First-principles data

Measurements on FeBr2 (P-3m1) find a saturation moment per atom of 1.416 μB (in a saturating field, 4.2 K, magnetization above the metamagnetic transition at 3.15 T). We ran DFT (LDA) on CdI2-type FeBr2 (spins parallel) and found that its net magnetization is 1.33 Bohr magnetons per atom. When tetragonal Zr5S4 [I4/m, #87] (at 5 GPa) is calculated with DFT-r2SCAN, the density of states N(E) averaged over approximately EF ± 0.2 eV is 0.635 states/eV per atom. When monoclinic C2Cl3N [P21/c, #14] (at 1.5 GPa) is calculated with r²SCAN+D3(BJ), the computed VBM–CBM gap is 4.50 eV. When rhombohedral Ir3Pb4 [R-3m, #166] (on the lattice of Ir3Sn4) is calculated with DFT-PBEsol, the density of states N(E) averaged over approximately EF ± 0.2 eV is 0.422 states/eV per atom. When monoclinic In3B2As2Sb3 [Cm, #8] is calculated with PET-OMAD-S (machine-learned potential), the mean atomic volume is 24.4 Å3/atom. When Sn6GeSi3 [R3m] (+3% biaxial strain in the (0001) plane, other dimensions held) is calculated with PET-OMAD-S (machine-learned potential), the E(ε) − E(0) is 17.11 meV/atom and the avg. in-plane stress (+ = tension) is 2.989 GPa. We ran r²SCAN+D3(BJ)-ATM on Zn5Ir6Al [Immm] (-1% uniaxial strain along [100]) and found that its density of states N(E) averaged over approximately EF ± 0.4 eV is 0.651 states/eV per atom, its E(ε) − E(0) is 1.230 meV/atom and its σ (uniaxial, tension positive) is -2.902 GPa. We ran DFT-PBEsol on Na2InGaTe4 [Fmm2] and found that its computed VBM–CBM gap is 0.39 eV. We ran DFT-PBEsol on RuP4 [C2221] and found that its hole eff. mass (directional harmonic avg.) is 0.353 m_e. We ran DFT-r2SCAN on monoclinic TiPdAu6 [C2/m, #12] and found that its E_f is -0.21 eV/atom. We ran PBEsol+D3(BJ) on triclinic C6Al2Cl10N2S4 [P-1, #2] (remark: doubtful) and found that its average electron effective mass is 1.98 m_e. We ran B3LYP on rhombohedral Sc2BiSbO6 [R3, #146] and found that its computed VBM–CBM gap is 4.73 eV.